Simulation summary

GGA-PBE gives the indium aluminum antimonide InAlSb₂ in P3m1 (remark: without LO-TO splitting) an ω_max(Γ) of 296 1/cm. PET-OMAD-S+D3(BJ) (machine-learned potential) predicts that the zirconium platinum sulfide ZrPtS₄ in C2/m (+1.6% [001] uniaxial strain, lateral dimensions fixed) (remark: without LO-TO splitting) has an ω_max(Γ) of 350 1/cm. SevenNet-0 (machine-learned potential) predicts that the lead hafnium titanium oxide Pb₂HfTiO₆ in Fm-3m (remark: without LO-TO splitting) has an ω_max(Γ) of 797 1/cm. In the lab, SnO2 (P42/mnm) at ambient pressure shows a highest zone-centre phonon of 781 cm⁻¹ (Raman). GGA-PBEsol predicts that rutile tin dioxide (pressurized to 4 GPa) (remark: without LO-TO splitting) has an ω_max(Γ) of 758 1/cm. PET-OMat-S+D3(BJ) (machine-learned potential) predicts that the hafnium zirconium titanium sulfide Hf₂ZrTiS₈ in P2/m (+4.5% [010] uniaxial strain, lateral dimensions fixed) (remark: without LO-TO splitting) has an ω_max(Γ) of 339 1/cm. GGA-PBEsol predicts that Na4BN2Cl in P4/mmm (on the lattice of Cu4BN2Cl) (remark: without LO-TO splitting) has an ω_max(Γ) of 1668 1/cm. PET-OMat-S (machine-learned potential) gives MnFe in P4/mmm (remark: without LO-TO splitting) an ω_max(Γ) of 271 1/cm. LDA predicts that Ga₂AsBr in R3m (-1% (0001) biaxial strain) (remark: without LO-TO splitting) has an ω_max(Γ) of 291 1/cm.